Calculated properties

Crystal; Space group; Case; experimental value; Functional; Remark; Result
Fe4Co3Pt; P4/mmm, No. 123; -; -; DFT (LDA); -; "electronic DOS in a window of about ±0.2 eV centered on the Fermi energy 0.852 states/eV per atom; spin polarization around the Fermi energy -54.83 %; maximum atom-resolved spin moment 2.679 μ_B"
Ni3Fe; Pmmn; +2% biaxial strain in the (001) plane; unstrained Fe0.25Ni0.75 (Pm-3m): ordered moment = 3.1 μB (single crystal, for Fe, 300 K, atomically ordered, neutron scattering); WC; -; "electronic DOS in a window of about ±0.2 eV centered on the Fermi energy 0.941 states/eV per atom; spin polarization around the Fermi energy -65.78 %; maximum atom-resolved spin moment 2.904 μ_B"
TaWSSe3; P3m1, No. 156; [11-20] axis strained by -3%, remaining dimensions unchanged; -; DFT-r2SCAN; -; electronic DOS in a window of about ±0.2 eV centered on the Fermi energy 0.422 states/eV per atom
TiWO5; Amm2; +1.2% biaxial strain in the (001) plane; -; DFT-PBE; doubtful: the average over energy may be far from the value at the Fermi level itself, and can even change the other way; electronic DOS in a window of about ±0.2 eV centered on the Fermi energy 0.083 states/eV per atom
Ag3In3Sn2; Pmm2, No. 25; at 4 gigapascals; -; TPSS; -; electronic DOS in a window of about ±0.2 eV centered on the Fermi energy 0.360 states/eV per atom
Au2Pt; P63/mmc, No. 194; -; -; DFT-r2SCAN; -; electronic DOS in a window of about ±0.2 eV centered on the Fermi energy 0.465 states/eV per atom
RuPC; Pmm2, No. 25; -; -; DFT-PBE; -; electronic DOS in a window of about ±0.2 eV centered on the Fermi energy 0.453 states/eV per atom
NbVP2; Imm2, No. 44; -; -; DFT (LDA); doubtful; electronic DOS in a window of about ±0.2 eV centered on the Fermi energy 0.243 states/eV per atom
VNiF; R3m; -2.25% biaxial strain in the (0001) plane; -; TPSS; -; "electronic DOS in a window of about ±0.2 eV centered on the Fermi energy 0.875 states/eV per atom; average Fermi velocity 2.941 10⁵ m/s"
MoIrSe4; P2/m, No. 10; -; -; rVV10; -; "electronic DOS in a window of about ±0.2 eV centered on the Fermi energy 0.703 states/eV per atom; spin polarization around the Fermi energy 35.67 %; maximum atom-resolved spin moment 1.054 μ_B"
ZrNbSi2; Pmm2, No. 25; fixed TiNbSi2 cell; -; r²SCAN+rVV10; -; "electronic DOS in a window of about ±0.2 eV centered on the Fermi energy 0.466 states/eV per atom; average Fermi velocity 5.931 10⁵ m/s"
zirconium(III) nitride; P63/mmc, No. 194; -; -; AM05; -; electronic DOS in a window of about ±0.2 eV centered on the Fermi energy 0.263 states/eV per atom
BiNb2SbS4; P-3m1, No. 164; +1% equibiaxial strain in (0001), other strain components zero; -; DFT-PBE; doubtful; electronic DOS in a window of about ±0.2 eV centered on the Fermi energy 0.232 states/eV per atom
NbWMoSi6; Imm2, No. 44; at 2 gigapascals; -; DFT-PBE; -; electronic DOS in a window of about ±0.2 eV centered on the Fermi energy 0.254 states/eV per atom
Ga2AlPSb2; P3m1, No. 156; +2.25% equibiaxial strain in (0001), other strain components zero; -; DFT-r2SCAN; -; "electronic DOS in a window of about ±0.2 eV centered on the Fermi energy 0.037 states/eV per atom; strain energy 11.22 meV atom⁻¹; half-trace of the in-plane stress tensor (compression negative) 2.951 GPa"
LaRu2P2; I4/mmm; on the lattice of LaNi2P2; -; DFT-PBEsol; -; "electronic DOS in a window of about ±0.2 eV centered on the Fermi energy 0.449 states/eV per atom; isotropically averaged Drude plasma energy 4.220 eV; intraband plasma frequency ωp (E ∥ ab) 3.620 eV; intraband plasma energy for polarisation parallel to the c axis 5.218 eV; ρ0λ averaged over transport directions 14.24 10⁻¹⁶ Ω m²; in-plane ρλ product 17.47 10⁻¹⁶ Ω m²"
SrAg4As2; R-3m, No. 166; -; -; revPBE; -; electronic DOS in a window of about ±0.2 eV centered on the Fermi energy 0.082 states/eV per atom
Mn3InO6; R3, No. 146; -; -; DFT-PBEsol; not the ground state; "electronic DOS in a window of about ±0.2 eV centered on the Fermi energy 0.324 states/eV per atom; spin polarization around the Fermi energy 90.81 %; maximum atom-resolved spin moment 3.840 μ_B"
Bi2RuFeO6; R3, No. 146; +2% (0001) biaxial strain; -; DFT-r2SCAN; -; "electronic DOS in a window of about ±0.2 eV centered on the Fermi energy 0.593 states/eV per atom; spin polarization around the Fermi energy 1.81 %; maximum atom-resolved spin moment 3.928 μ_B"
Mg5Pb; R32, No. 155; -; -; LAK; -; electronic DOS in a window of about ±0.2 eV centered on the Fermi energy 0.391 states/eV per atom
iridium; -; -; Ir (Fm-3m): product of resistivity and mean free path = 3.8 10⁻¹⁶ Ω m² (film, 295 K, by Fuchs' model, Fuchs-Sondheimer fit of resistivity against thickness); PW91+SOC; -; "electronic DOS in a window of about ±0.2 eV centered on the Fermi energy 0.967 states/eV per atom; average Fermi velocity 7.027 10⁵ m/s; isotropically averaged Drude plasma energy 9.743 eV; ρ0λ averaged over transport directions 3.941 10⁻¹⁶ Ω m²"
In3AlN3As; R3m, No. 160; -; -; r²SCAN+rVV10; doubtful; electronic DOS in a window of about ±0.2 eV centered on the Fermi energy 0.045 states/eV per atom
PbGe3; P-4m2, No. 115; fixed SnGe3 cell; -; DFT (LDA); -; electronic DOS in a window of about ±0.2 eV centered on the Fermi energy 0.095 states/eV per atom
Zn4P2S; P4/mmm, No. 123; fixed Zn4As2S cell; -; DFT-PBEsol; doubtful; electronic DOS in a window of about ±0.2 eV centered on the Fermi energy 0.330 states/eV per atom